Computed values

When Ti3CoB2 in Amm2 is calculated with PBE, from the elastic constants, the longitudinal elastic wave velocity of the polycrystalline aggregate is 7.70 km/s, the transverse elastic wave velocity vt of the polycrystalline material is 4.43 km/s and the ΘD (elastic) is 643 K.
We ran r2SCAN on tetragonal Al2EuPt2 in P4/nmm, tetragonal and found that its density is 10.35 g/cm^3, its E_hull (compound itself excluded from the hull) is 18 meV/atom and its DOS at the Fermi level is 0.65 per eV per atom.
We ran r2SCAN on orthorhombic Cs2Mn3Te4 in Ibam, orthorhombic and found that its V/N is 36 Å3/atom. In the lab, Cs2Mn3Te4 (Ibam) shows a volume of 35.18 Å³/atom (108 K, diffraction).
We ran r²SCAN+rVV10 on trigonal As4Ca3Li2Zn2 in P-3m1, trigonal and found that its ΔHf is -1.0 eV atom⁻¹.
We ran r²SCANh on monoclinic LiLuO8W2 in C2, monoclinic and found that its ΔHf is -2.7 eV atom⁻¹.
We ran r2SCAN on Al2CO in P-6m2 and found that its V/N is 10 Å3/atom.
When cubic F6InKRb2 in Fm-3m, cubic is calculated with PBE, the density is 3.62 g/cm^3, the E_hull (compound itself excluded from the hull) is 16 meV/atom and the cohesive energy Ec is 3.89 eV atom⁻¹.
We ran PBE on TiSnSb in Fddd and found that its ΔHf is -0.3 eV atom⁻¹.
We ran r2SCAN on orthorhombic H5NiYb in Immm, orthorhombic and found that its V/N is 8 Å3/atom.
We ran r2SCAN on hexagonal GaLaMgRh3 in P-6m2, hexagonal and found that its V/N is 18 Å3/atom.
When cubic Cs2F6PdZn in Fm-3m, cubic is calculated with r²SCAN+rVV10, the V/N is 16 Å3/atom.
When tetragonal Br4Cs2H2Si in P4_2/mnm, tetragonal is calculated with r²SCAN+rVV10, the density is 3.60 g/cm^3, the E_hull (compound itself excluded from the hull) is 42 meV/atom and the cohesive energy Ec is 3.02 eV atom⁻¹.